DFT results

hexagonal CdTe, +1% uniaxial deformation along [0001] | DFT (LDA) | volume: 33.1 Å³ per atom; vs expt.: unstrained CdTe (F-43m): volume 34.01 Å³/atom (diffraction)
cubic RuScCa2O6 (Fm-3m, #225) | hybrid DFT (HSE06) (remark: not the ground state) | volume: 12.2 Å³ per atom
monoclinic BiSbTe3 (P2/m, #10), pressurized to 1 GPa | r2SCAN+D4 | volume: 33.1 Å³ per atom
trigonal Al2Ga4P5Sb (P3m1, #156) | DFT (r2SCAN) | volume: 21.7 Å³ per atom
rhombohedral BiP3S2Te4 (R3m, #160) | r2SCAN+D3(BJ) | volume: 24.7 Å³ per atom
orthorhombic KGeNO (Pmmn, #59) | MACE-MPA-0 (machine-learned potential) | volume: 13.3 Å³ per atom
monoclinic Lu2Li2STe3 (C2, #5) | MACE-MPA-0 (machine-learned potential) | volume: 32.9 Å³ per atom
GaAl4As2P3 (I-4m2) | PET-OMAD-S (machine-learned potential) | volume: 21.4 Å³ per atom
CdPSeO2 (C2/m) | r2SCAN+D3(BJ) | volume: 18.3 Å³ per atom
Ruddlesden-Popper Ba2SnO4 (I4/mmm), +3% uniaxial strain along [100] | DFT (PBEsol) | volume: 16.5 Å³ per atom; vs expt.: unstrained Ba2SnO4 (I4/mmm): volume 16.17 Å³/atom (diffraction)
Sc5N4 (R-3m) | r2SCAN+D3(BJ) | volume: 12.8 Å³ per atom
tetragonal Al3NP2 (P-4m2, #115), -1.5% uniaxial deformation along [001] | DFT (r2SCAN) | volume: 16.4 Å³ per atom
trigonal ZrHfSe2Te2 (P-3m1, #164) | SCAN+rVV10 | volume: 27.9 Å³ per atom
tetragonal Ti2Ge (I4/mcm, #140) | DFT (LDA) | volume: 15.3 Å³ per atom
CoBiSe (Pmn21) | r2SCAN+rVV10 | volume: 19.5 Å³ per atom
WNb2C2Si (P63/mmc) | DFT (PBEsol) | volume: 12.5 Å³ per atom
rhombohedral ZnSr (R-3m, #166) | MACE-MPA-0 (machine-learned potential) | volume: 34.8 Å³ per atom
trigonal Ti2VSiC4 (P3m1, #156), -1% uniaxial deformation along [11-20] | DFT (PBEsol) | volume: 11.7 Å³ per atom
tetragonal V2LuLaO8 (I-4m2, #119) | LDA+U | volume: 13.4 Å³ per atom
trigonal SnHf2Se6 (P-3m1, #164) | optB88-vdW | volume: 26.1 Å³ per atom
rhombohedral ZnPb3Se3Te (R3m, #160) | r2SCAN+rVV10 | volume: 27.5 Å³ per atom
L10 AlMn | DFT (PBEsol) | volume: 12.8 Å³ per atom
GaAl3As2BiSb (Cm) | PBEsol0 | volume: 25.9 Å³ per atom
tetragonal InMgCa (P4/nmm, #129), pressurized to 2 GPa | r2SCAN+SOC | volume: 26.5 Å³ per atom